tetragonal BeGeAs2 in #122 | r²SCAN+rVV10 | formation energy -0.24 eV/atom
tetragonal Sn2BiO6 in #136 | r2SCAN | formation energy -1.54 eV/atom
orthorhombic AlLiSiS4 in #62 | r2SCAN | formation energy -1.08 eV/atom
hexagonal TcMo2VU8 in #183 | r²SCAN+rVV10 | formation energy -0.03 eV/atom
AlSBr in P213 | r2SCAN | formation energy -1.25 eV/atom
hexagonal CdCN2 in #194 | r²SCAN+D4 | formation energy -0.04 eV/atom
rhombohedral Zr2MgTe3 in #160 | r2SCAN | formation energy -0.94 eV/atom
cubic Al6Ga6Tb4Li in #229 | r2SCAN | formation energy -0.54 eV/atom
rock-salt BiSm | r2SCAN | formation energy -1.19 eV/atom; vs measured: formation enthalpy = -215.9 kJ/mol (powder, 300 K, direct isoperibolic reaction calorimetry)
Y2W3O12 in R-3c | r2SCAN | formation energy -2.85 eV/atom; vs measured: Y2W3O12 (Pbcn): formation enthalpy = -4740 kJ/mol
orthorhombic NiSmH3 in #63 | r2SCAN | formation energy -0.55 eV/atom
orthorhombic SrB4O7 in #31 | r2SCAN | formation energy -2.82 eV/atom; vs measured: formation enthalpy = -3332.6 kJ/mol (orthorhombic, 298 K)
hexagonal ReHfK2O6 in #187 | r²SCAN+rVV10 | formation energy -2.41 eV/atom
hexagonal TaKS2 in #194 | r2SCAN | formation energy -1.33 eV/atom
trigonal NiCuTe2 in #164 | r2SCAN | formation energy -0.07 eV/atom
orthorhombic Cu2Sr3BaO6 in #25 | r2SCAN | formation energy -2.27 eV/atom
triclinic AlNa5KAs3 in #2 | r2SCAN | formation energy -0.61 eV/atom
rhombohedral Al5CN4 in #160 | r2SCAN | formation energy -1.17 eV/atom
tetragonal Bi2Na3K3 in #129 | r²SCAN+rVV10 | formation energy -0.53 eV/atom
cubic BiAgBa2 in #225 | r2SCAN | formation energy -0.79 eV/atom
monoclinic Ga4ZnS7 in #5 | r2SCAN | formation energy -0.86 eV/atom
AgAlGeSe4 in I-4 | r²SCAN+rVV10 | formation energy -0.54 eV/atom
monoclinic Mo2V2O11 in #5 | r²SCAN+U | formation energy -2.01 eV/atom
orthorhombic MoTaCN in #25 | r2SCAN | formation energy -0.73 eV/atom
tetragonal GaBiBa4Sb2O12 in #83 | r²SCAN+rVV10 | formation energy -2.38 eV/atom
cubic GaZr3N in #221 | r2SCAN | formation energy -0.97 eV/atom
tetragonal CdMg2Te3 in #131 | r2SCAN | formation energy -0.78 eV/atom
rhombohedral AlGaZn2 in #160 | r²SCAN+rVV10 | formation energy 0.07 eV/atom
rhombohedral Bi2GeS4 in #166 | r²SCAN+D4 | formation energy -0.34 eV/atom
CoRh5V6O24 in P1 | r²SCAN+U | formation energy -1.78 eV/atom
hexagonal NbDyB4 in #191 | PBEsol | formation energy -0.82 eV/atom
monoclinic Mn3CrDy3CaB16 in #6 | r2SCAN | formation energy -0.62 eV/atom